DFT results

According to vdW-DF3-opt1, Mg5Zn [#189] has a density of states within about 0.2 eV of the Fermi level of 0.366 states/eV per atom.
At the optB88-vdW level, Zr3Se4Te2 [#164] shows a density of states within about 0.2 eV of the Fermi level of 0.225 states/eV per atom.
According to LDA, YRhC2 [Amm2] (+2% uniaxial strain along [010]) has a density of states within about 0.2 eV of the Fermi level of 0.200 states/eV per atom and a mean Fermi velocity of 3.559 10⁵ m/s.
According to r2SCAN+D3(BJ)-ATM, Ti3Pd5 [P4/mmm] (+0.8% biaxial strain in the (110) plane) has a density of states within about 0.2 eV of the Fermi level of 0.637 states/eV per atom.
According to HSE12s, ZrTi2Se6 [#164] (-3.6% strain along [1-100], no Poisson relaxation) has a density of states within about 0.2 eV of the Fermi level of 0.063 states/eV per atom.
According to HSE06+D3(BJ), Pt3Se4Te2 [#156] has a density of states within about 0.2 eV of the Fermi level of 0.234 states/eV per atom, a shear modulus (Hill average) of 53.79 GPa, a Young's modulus (Hill average) of 133.6 GPa, an elastic constant C11 of 221.8 GPa, an elastic constant C12 of 69.17 GPa and an elastic constant C13 of 54.60 GPa.
According to r²SCAN, BaCu2AlS4 [#121] has a density of states within about 0.2 eV of the Fermi level of 0.486 states/eV per atom.
According to MS1, Pb4CGe3 [#38] (remark: doubtful) has a density of states within about 0.2 eV of the Fermi level of 0.318 states/eV per atom.
According to v2-sregTM, In4NAs3 [#38] (-1.5% isotropic strain within the (001) plane) has a density of states within about 0.2 eV of the Fermi level of 0.140 states/eV per atom.
According to HLE17, InCrO2 [#166] (+1.5% equibiaxial strain in (11-20), other strain components zero) has a density of states within about 0.2 eV of the Fermi level of 0.085 states/eV per atom and a largest spin moment on one atom of 3.079 μB.
At the LDA level, PtNi [R-3m] shows a density of states within about 0.2 eV of the Fermi level of 1.598 states/eV per atom, a mean Fermi velocity of 3.245 10⁵ m/s, a spin polarisation near the Fermi level of -55.23 % and a largest spin moment on one atom of 0.669 μB. Measurements on Ni0.5Pt0.5 (alloy, Fm-3m) find an ordered moment of 0.28 μB (for Ni, magnetic diffuse neutron scattering).
According to mBEEF, W3Mo [Fm-3m] (remark: doubtful) has a density of states within about 0.2 eV of the Fermi level of 0.460 states/eV per atom.
At the r2SCAN+SOC level, ScMo2Si2 [#127] (in the unit cell of ScNb2Si2) shows a density of states within about 0.2 eV of the Fermi level of 0.649 states/eV per atom.
According to rMGGAC, Ir4NiSi2 [#166] (+4.5% equibiaxial strain in (0001), other strain components zero) has a density of states within about 0.2 eV of the Fermi level of 0.611 states/eV per atom.
According to r²SCAN, HfCdZn [#129] has a density of states within about 0.2 eV of the Fermi level of 0.495 states/eV per atom, a Drude plasma energy (mean over directions) of 4.454 eV, a Drude plasma energy (in the basal plane) of 4.833 eV, a Drude plasma energy (along c) of 3.578 eV, a resistivity times mean free path, ρλ (mean over directions) of 15.19 10⁻¹⁶ Ω m² and a resistivity times mean free path, ρλ (in the basal plane) of 12.68 10⁻¹⁶ Ω m².
According to mBEEF, Ta2P3 [#187] (in the unit cell of Mo2P3) has a density of states within about 0.2 eV of the Fermi level of 0.591 states/eV per atom.